## PS in Pbcn
hybrid DFT (HSE06) results
computed bandgap energy: 2.04 eV

## chalcopyrite AlCuS2
HSE06+D3 results
computed bandgap energy: 3.13 eV
experimental value: band gap 3.49 eV (300 K, optical)

## SnGa4Sb2Se in I-42m
r2SCAN+rVV10 results
computed bandgap energy: 0.35 eV

## SnAu2HgTe3S in Cm
r2SCAN+rVV10 results
computed bandgap energy: 0.08 eV